DFT results

At the PBE+D3(BJ) level, TaWS4 in Cm shows a lattice constant a of 11.99 Å, a lattice constant b of 3.233 Å, a lattice constant c of 5.612 Å, a density of 7.624 g/cm³, a mean distance to the nearest neighbour of 2.422 Å and a β of the conventional cell of 99.07 °.

At the PBE+D3(BJ) level, In substituting for Sn in 1T-SnSe2 in P-3m1 (1 in 9) shows a lattice constant a of 3.867 Å, a lattice constant c of 5.836 Å, a mean distance from the doped site to its 6 nearest neighbours of 2.770 Å and a change in volume per atom of -1.341 %.

According to DFT-PBEsol, Pt substituting for Pd in PdCd3 in Pm-3m (1 in 8) has a lattice constant a of 4.159 Å, a mean distance from the doped site to its 12 nearest neighbours of 2.940 Å and a change in volume per atom of -0.024 %.

According to DFT-PBEsol, Ge2MgO6Zn in R3, No. 146 has a lattice constant a of 4.971 Å, a lattice constant c of 13.83 Å, a density of 5.571 g/cm³, a mean distance to the nearest neighbour of 1.903 Å and a mean distance from Ge to its 6 nearest neighbours of 1.913 Å.

According to DFT-PBE, the Sb_Si defect (site 2 of 3) in 6H-carborundum in P63mc, No. 186 (substituted fraction x = 1/24) has a lattice constant a of 3.116 Å, a lattice constant c of 15.27 Å, a mean distance from the doped site to its 4 nearest neighbours of 2.074 Å and a change in volume per atom of 1.932 %.

At the DFT (r2SCAN) level, S substituting for Cl (site 2 of 4) in KFeCl4 in P21/c (1 in 16) shows a lattice constant a of 7.336 Å, a lattice constant b of 9.987 Å, a lattice constant c of 11.89 Å, a mean distance from the doped site to its nearest neighbour of 2.153 Å and a change in volume per atom of -0.716 %.

At the DFT (r2SCAN) level, As2Ga3InSb2 in P3m1, No. 156 shows a lattice constant a of 4.234 Å, a lattice constant c of 14.07 Å, a density of 5.455 g/cm³, a mean distance to the nearest neighbour of 2.565 Å and a shortest distance between two atoms of 2.476 Å.

According to DFT-PBE, wurtzite aluminum monophosphide has a lattice constant a of 3.886 Å and a lattice constant c of 6.379 Å.

According to DFT (r2SCAN), the K_Ba defect in Ba2O6TaZr in Cmmm, No. 65 (substituted fraction x = 1/6) has a lattice constant a of 5.852 Å, a lattice constant b of 5.853 Å, a lattice constant c of 8.283 Å, a mean distance from the doped site to its 12 nearest neighbours of 2.958 Å and a change in volume per atom of -0.906 %.

According to DFT-PBEsol, the Ru_Co defect in CoNiSi3V in R3m, No. 160 (14.3% Ru-doped) has a lattice constant a of 3.793 Å, a lattice constant c of 18.90 Å, a mean distance from the doped site to its 8 nearest neighbours of 2.401 Å and a change in volume per atom of 1.496 %.

At the DFT (r2SCAN) level, the Sn_In defect (site 3 of 3) in AlGa2In3Sb6 in P3m1, No. 156 (substituted fraction x = 1/9) shows a lattice constant a of 4.516 Å, a lattice constant c of 22.03 Å, a mean distance from the doped site to its 4 nearest neighbours of 2.843 Å and a change in volume per atom of 0.732 %.

According to DFT-PBEsol, the Co_Au defect in AuNi7 in Fm-3m, No. 225 (substituted fraction x = 1/4) has a lattice constant a of 7.072 Å, a mean distance from the doped site to its 12 nearest neighbours of 2.431 Å and a change in volume per atom of -2.027 %.

At the DFT-PBEsol level, HfO10Zr4 in I4/mmm, No. 139 shows a lattice constant a of 3.576 Å and a lattice constant c of 25.29 Å.

According to PBE+D3(BJ), CdCl2-type NiCl2 in R-3m (under -4.5% of biaxial strain in the (0001) plane) has a lattice constant a of 3.293 Å and a lattice constant c of 17.61 Å. In experiments on unstrained NiCl2 (R-3m), a = 3.465, c = 17.304 Å (single crystal, single-crystal X-ray diffraction).

According to PBE+D3(BJ), SSeSn in P2/m, No. 10 has a lattice constant a of 5.929 Å, a lattice constant b of 3.757 Å, a lattice constant c of 6.491 Å, a density of 5.277 g/cm³, a mean distance to the nearest neighbour of 2.638 Å and a β of the conventional cell of 90.62 °.

According to DFT-PBE, Pd substituting for Ag (6-fold site) in Sr2Ag5Zn5 in P6mm (6.67% Pd) has a lattice constant a of 5.711 Å, a lattice constant c of 8.787 Å, a mean distance from the doped site to its 6 nearest neighbours of 2.761 Å and a change in volume per atom of -0.675 %.

According to DFT-PBEsol, the Sn_Bi defect in indium monobismuthide in P4/nmm, No. 129 (12.5% Sn-doped) has a lattice constant a of 4.874 Å, a lattice constant c of 4.835 Å, a mean distance from the doped site to its 4 nearest neighbours of 3.163 Å and a change in volume per atom of -1.697 %.

According to DFT-PBEsol, Ge2Mg6Si in Immm, No. 71 has a lattice constant a of 4.491 Å, a lattice constant b of 6.345 Å, a lattice constant c of 13.46 Å, a density of 2.763 g/cm³, a mean distance to the nearest neighbour of 2.743 Å and a mean distance from Ge to its 8 nearest neighbours of 2.752 Å.

According to r2SCAN+D3(BJ), As substituting for Te (site 4 of 6) in Bi3SbTe6 in R3m (16.7% As) has a lattice constant a of 4.277 Å, a lattice constant c of 60.69 Å, a mean distance from the doped site to its 3 nearest neighbours of 2.845 Å and a change in volume per atom of -6.752 %.

At the DFT (LDA) level, AlGa2Li3O6 in C2/m, No. 12 shows a lattice constant a of 9.558 Å, a lattice constant b of 2.849 Å, a lattice constant c of 8.109 Å, a density of 4.725 g/cm³, a mean distance to the nearest neighbour of 1.970 Å and a β of the conventional cell of 115.6 °.

At the DFT-PBE level, the Ba_Sr defect in Ga2H2Sr in P-3m1, No. 164 (substituted fraction x = 1/8) shows a lattice constant a of 4.451 Å, a lattice constant c of 4.769 Å, a mean distance from the doped site to its 6 nearest neighbours of 2.709 Å and a change in volume per atom of 1.473 %.

According to DFT-PBEsol, a two-dimensional (2D) nanosheet of S3SeW2 has a lattice constant a of 3.177 Å, a lattice constant b of 5.497 Å and a height between the outermost atoms of 3.291 Å.

At the PBE+D3(BJ) level, I2SSb2Se in Pmn21, No. 31 shows a lattice constant a of 4.082 Å, a lattice constant b of 8.548 Å and a lattice constant c of 10.25 Å.

According to DFT-PBEsol, Pb4S5Sn in I4/mmm, No. 139 has a lattice constant a of 4.150 Å and a lattice constant c of 29.35 Å.